| Compound | Space group | Functional | Remark | Result | experimental value |
|---|---|---|---|---|---|
| monoclinic ThTi$_2$O$_6$ (thorium titanate) | C2/m, No. 12 | HSE | - | calculated direct gap E$_g$^dir 4.95 eV | - |
| monoclinic NbS$_2$Cl$_2$ | C2/m, No. 12 | HSE | - | calculated direct gap E$_g$^dir 2.40 eV | - |
| trigonal Lu$_2$O$_2$S (lutetium oxysulfide) | P$\bar{3}$m1, No. 164 | HSE | - | calculated direct gap E$_g$^dir 4.26 eV | optical gap 4.48 eV (at an unstated temperature, by diffuse reflectance, on a powder) |
| cubic U$_4$O$_9$ (tetrauranium nonoxide) | Pm$\bar{3}$m, No. 221 | r2SCAN+U | - | calculated direct gap E$_g$^dir 1.15 eV | - |
| orthorhombic KCrCl$_3$ | Pnma, No. 62 | GGA-PBE | - | calculated direct gap E$_g$^dir 0.36 eV | - |
| orthorhombic Tl$_3$ScF$_6$ | Imm2, No. 44 | HSE | - | calculated direct gap E$_g$^dir 4.00 eV | - |
| brownmillerite Sr$_2$ScGaO$_5$ | - | r²SCAN | - | calculated direct gap E$_g$^dir 3.44 eV | - |
| orthorhombic LaO(NO$_3$) (lanthanum oxynitrate) | Pmmn, No. 59 | HSE | - | calculated direct gap E$_g$^dir 4.23 eV | - |
| tetragonal NiFeReO$_6$ | P4$_2$nm, No. 102 | r2SCAN+U | - | calculated direct gap E$_g$^dir 1.48 eV | - |
| tetragonal Sr$_2$RhTaO$_6$ | I4/m, No. 87 | HSE | - | calculated direct gap E$_g$^dir 3.08 eV | - |
| cubic BZO | - | r2SCANh | - | calculated direct gap E$_g$^dir 4.82 eV; mass density 6.22 g/cm^3; energy above the convex hull of competing phases -53 meV atom⁻¹ | smallest direct gap 4.89 eV (cubic perovskite, UV-visible transmittance), density 6.26 g/cm³ (cubic, theoretical density) |
| BaTiS3 | C2221 | r²SCAN | - | calculated direct gap E$_g$^dir 0.09 eV | BaTiS3 (quasi-1D hexagonal, P63cm): band gap 0.28 eV (optical absorption) |
| NbIBr3 | P-1 | HSE | - | calculated direct gap E$_g$^dir 1.34 eV | - |
| orthorhombic LiYZrO$_4$ | Pmc2$_1$, No. 26 | HSE | - | calculated direct gap E$_g$^dir 5.71 eV | - |
| Li2CaSiO4 | I-42m | HSE | - | calculated direct gap E$_g$^dir 7.73 eV | - |
| CaCrO3 | Pnma | HSE | - | calculated direct gap E$_g$^dir 2.20 eV; mass density 4.48 g/cm^3; energy above the convex hull of competing phases 64 meV atom⁻¹ | - |
| orthorhombic AgAlS$_2$ (silver aluminium sulfide) | Pmc2$_1$, No. 26 | HSE | - | calculated direct gap E$_g$^dir 2.85 eV; mass density 3.86 g/cm^3; energy above the convex hull of competing phases 18 meV atom⁻¹ | AgAlS2 (I-42d): band gap 3.13 eV (single crystal, room-temperature gap); AgAlS2 (chalcopyrite, I-42d): density 3.94 g/cm³ |
| tetragonal FeF$_3$ (iron trifluoride) | P4$_2$/mnm, No. 136 | r2SCAN+U | - | calculated direct gap E$_g$^dir 4.02 eV | - |
| monoclinic Li$_2$Fe$_3$RuO$_8$ | Cc, No. 9 | HSE | - | calculated direct gap E$_g$^dir 2.12 eV; mass density 4.76 g/cm^3 | - |
| rhombohedral AlIrS$_3$ | R3c, No. 161 | HSE | - | calculated direct gap E$_g$^dir 2.18 eV | - |
| rhombohedral Mo$_3$S$_4$Br$_4$ | R3m, No. 160 | HSE | - | calculated direct gap E$_g$^dir 2.24 eV | - |
| Cd2B2O5 | Pc | HSE | - | calculated direct gap E$_g$^dir 4.10 eV | - |
| orthorhombic NaP (sodium monophosphide) | P2$_1$2$_1$2$_1$, No. 19 | HSE | - | calculated direct gap E$_g$^dir 1.59 eV; mass density 2.10 g/cm^3; energy above the convex hull of competing phases -26 meV atom⁻¹ | - |
| triclinic BaH$_3$BO$_4$ | P$\bar{1}$, No. 2 | r2SCAN+rVV10 | - | calculated direct gap E$_g$^dir 5.12 eV | - |
| tetragonal LiYbO$_2$ (lithium ytterbium oxide) | I4$_1$/amd, No. 141 | r²SCAN | - | calculated direct gap E$_g$^dir 0.53 eV | - |
| hexagonal Li$_3$(CO$_3$)F | P6$_3$mc, No. 186 | r²SCAN | - | calculated direct gap E$_g$^dir 5.23 eV | - |
| tetragonal CaEuF$_4$ | I4$_1$/amd, No. 141 | HSE | - | calculated direct gap E$_g$^dir 2.70 eV | - |
| monoclinic K$_3$HoS$_3$ | C2/m, No. 12 | HSE | 4f levels left out | calculated direct gap E$_g$^dir 3.57 eV | - |
| orthorhombic LaScSe$_3$ | Pnma, No. 62 | r2SCANh | - | calculated direct gap E$_g$^dir 1.20 eV; mass density 5.69 g/cm^3; energy above the convex hull of competing phases 85 meV atom⁻¹ | - |
| monoclinic Sr$_2$ScTaO$_6$ | C2/m, No. 12 | HSE | - | calculated direct gap E$_g$^dir 5.11 eV; mass density 6.32 g/cm^3; energy above the convex hull of competing phases -66 meV atom⁻¹ | - |
| VReCl6 | P-31m | r2SCANh | - | calculated direct gap E$_g$^dir 1.31 eV; mass density 3.56 g/cm^3 | - |
| orthorhombic Rb$_3$AlSb$_2$ | Ibam, No. 72 | HSE | - | calculated direct gap E$_g$^dir 1.22 eV | - |